DFT results

Mo2Ru2CoIrSi6 (Fmm2)
functional: BEEF-vdW
volume: 15.4 Å³/atom

monoclinic hafnium oxide, under an applied pressure of 6 GPa
functional: AM05
volume: 11.0 Å³/atom
experiment: HfO2 (P21/c) at ambient pressure: volume = 11.53 Å³/atom (diffraction)

SrPdSb (P6<sub>3</sub>/mmc)
functional: r2SCAN+rVV10
volume: 27.1 Å³/atom

Zr<sub>2</sub>SnS<sub>6</sub> (C2/m)
functional: r2SCAN+rVV10
volume: 23.1 Å³/atom

InAlAsSb (P222<sub>1</sub>)
functional: PBEsol
volume: 28.4 Å³/atom

MoAl (Pm-3m)
functional: TM
volume: 15.0 Å³/atom

Ga3AlN3As (Cm)
functional: LDA
volume: 13.2 Å³/atom

calcium orthostannate (Pbam)
functional: BLYP
volume: 13.8 Å³/atom
experiment: volume = 13.02 Å³/atom (diffraction)

MgZn3Se2Te2 (P3m1)
functional: vdW-DF-cx
volume: 27.4 Å³/atom

potassium sodium niobate (Pm), (001) biaxial strain, ε = -1.5%
functional: SevenNet-0 (machine-learned potential)
volume: 13.3 Å³/atom

Zr<sub>4</sub>CN (I-4m2)
functional: PET-OMAD-S (machine-learned potential)
volume: 16.5 Å³/atom

SiGe (Fmmm), -0.5% biaxial strain in the (001) plane
functional: GFN1-xTB (tight binding)
volume: 24.1 Å³/atom